DFT results

delafossite LaCuO2 (space group R-3m), +3% uniaxial strain along [11-20], other dimensions held by r2SCAN (remark: without LO-TO splitting) => top zone-centre optical mode 636 cm⁻¹ [experiment: unstrained LaCuO2 (3-layer polytype, R-3m): highest zone-centre phonon 652 cm⁻¹ (powder, Raman)]
HfGeO4 (space group I41/a), +2.4% biaxial strain in the (001) plane, other dimensions held by r2SCAN (remark: without LO-TO splitting) => top zone-centre optical mode 747 cm⁻¹
AlPt$_{2}$Ta (space group Pmm2, No. 25) by PBEsol (remark: without LO-TO splitting) => top zone-centre optical mode 265 cm⁻¹
In$_{2}$Ni$_{3}$Sn (space group P6/mmm, No. 191) by HISS (remark: without LO-TO splitting) => top zone-centre optical mode 267 cm⁻¹
CaH4O2BrCl (space group Cm) by MACE-MPA-0 (machine-learned potential) (remark: doubtful; without LO-TO splitting) => top zone-centre optical mode 3497 cm⁻¹
CdAl4P4Te (space group R3m) by PBEsol (remark: without LO-TO splitting) => top zone-centre optical mode 442 cm⁻¹
Al$_{2}$As$_{4}$Sr$_{3}$ (space group C2/c, No. 15), +1.5% (100) biaxial strain by r2SCAN (remark: without LO-TO splitting) => top zone-centre optical mode 340 cm⁻¹
BrInO$_{4}$P$_{2}$ (space group P4/mmm, No. 123) by r2SCAN (remark: without LO-TO splitting) => top zone-centre optical mode 606 cm⁻¹
ordered HgSe$_{0.6}$Te$_{0.4}$ (space group R3m, No. 160), constrained to the Cd$_{5}$Se$_{3}$Te$_{2}$ lattice by MACE-MPA-0 (machine-learned potential) (remark: without LO-TO splitting) => top zone-centre optical mode 156 cm⁻¹
Hf$_{2}$S$_{4}$Se$_{2}$Zr (space group P3m1, No. 156) by MACE-MPA-0+D3(BJ) (machine-learned potential) (remark: without LO-TO splitting) => top zone-centre optical mode 324 cm⁻¹
AsGeOs$_{2}$Y (space group I4mm, No. 107) by HSE06 (remark: without LO-TO splitting) => top zone-centre optical mode 300 cm⁻¹
Nb$_{5}$Pt (space group Cmmm, No. 65) by r2SCAN (remark: without LO-TO splitting) => top zone-centre optical mode 241 cm⁻¹
ClKO$_{2}$ (space group Cmcm, No. 63) by r2SCAN (remark: without LO-TO splitting) => top zone-centre optical mode 827 cm⁻¹
ordered Ag$_{2}$S$_{0.5}$Se$_{0.5}$ (space group P4mm, No. 99) by PBEsol (remark: without LO-TO splitting) => top zone-centre optical mode 283 cm⁻¹
Ba$_{4}$PSn (space group P4/mmm, No. 123) by PET-MAD-S 1.6 (machine-learned potential) (remark: without LO-TO splitting) => top zone-centre optical mode 169 cm⁻¹
Pd$_{3}$Rh (space group Pm$\bar{3}$m, No. 221), constrained to the Pd$_{3}$Ag lattice by HSE06 (remark: without LO-TO splitting) => top zone-centre optical mode 197 cm⁻¹